DFT (r2SCAN) run on Cu2AgSbTe4 (space group C2/m) finished: volume = 25.6 Å³/atom
DFT (r2SCAN) run on ordered Hf0.5Zr0.5O2 (space group I-4m2), under biaxial strain of +0.75% in the (001) plane finished: lowest optical phonon at the zone centre (negative if imaginary) = 133.2 cm⁻¹, mean lattice thermal conductivity at 300 K = 16.84 W/(m K), lattice thermal conductivity across the c axis at 300 K = 20.83 W/(m K), lattice thermal conductivity along the c axis at 300 K = 8.852 W/(m K), mean lattice thermal conductivity at 300 K with a single isotope of each element = 16.98 W/(m K)
DFT-PBEsol run on LuMg5Pd3Zn3 (space group Imm2) finished: formation energy = -0.42 eV/atom
SCAN+rVV10 run on alpha-SnS (space group Pnma), +3% biaxial strain in the (001) plane finished: volume = 25.0 Å³/atom; vs experiment: unstrained SnS (Pnma): volume = 24.54 Å³/atom (diffraction)
MACE-MPA-0 (machine-learned potential) run on V2Pt3 (space group I4/mmm) finished: lowest optical phonon at the zone centre (negative if imaginary) = 55.62 cm⁻¹
HSEsol+SOC run on Mg2GeZn2O5 (space group R3m) finished: calculated band gap = 1.20 eV
DFT-PBEsol run on CdMg3ZnS2Te3 (space group Cm), -2.4% biaxial strain in the (001) plane, other dimensions held finished: calculated band gap = 1.21 eV
hybrid DFT (HSE06) run on wurtzite BeSe, shear strain of +4.5% between the [1-100] and [11-20] directions finished: calculated band gap = 3.85 eV; vs experiment: unstrained BeSe (adamantine, F-43m): band gap = 4.3 eV (300 K)
DFT-PBEsol run on SbNbO4 (space group Cmc21), under biaxial strain of -0.8% in the (001) plane (remark: without LO-TO splitting) finished: highest zone-center phonon frequency = 879 cm-1
HSE12s run on AlSe (space group P63/mmc) finished: density of states within about 0.2 eV of the Fermi level = 0.445 states/eV per atom, mean Fermi velocity = 6.661 10⁵ m/s
hybrid DFT (HSE06) run on Cd2HfO4 (space group C2/m) finished: lowest optical phonon at the zone centre (negative if imaginary) = 66.08 cm⁻¹
hybrid DFT (HSE06) run on MgCdVO4 (space group Cm) finished: formation energy = -2.12 eV/atom